Calculated properties

| crystal | symmetry | system | functional | remark | volume [Å^3/atom] | experimental value |
|---|---|---|---|---|---|---|
| InGaS₂Te | Cc | - | r²SCAN | - | 28.9 | - |
| Ti₃TaNb₂W₃Al₃ | Cmm2 | - | PET-OMAD-S (machine-learned potential) | - | 16.2 | - |
| BaSrPtGe | R3m | - | SCAN | - | 35.5 | - |
| Pd8TeS | P-4 | -1.6% biaxial strain in the (001) plane | HSE06 | - | 15.7 | - |
| barium aluminum tantalum oxide (Ba₂AlTaO₆) | Fm3̄m | - | PET-OMAD-S+D3(BJ) (machine-learned potential) | - | 12.3 | - |
| NbRu2In | I4/mmm | - | GGA-PBEsol | - | 15.7 | - |
| manganese gallium sulfide (MnGa₂S₄) | P3̄m1 | - | r²SCAN+rVV10 | not the ground state | 20.6 | MnGa2S4 (C2/c): volume 20.77 Å³/atom (diffraction) |
| titanium silicide (Ti₂Si) | P6̄2m | - | PET-MAD-S 1.6 (machine-learned potential) | - | 15.8 | - |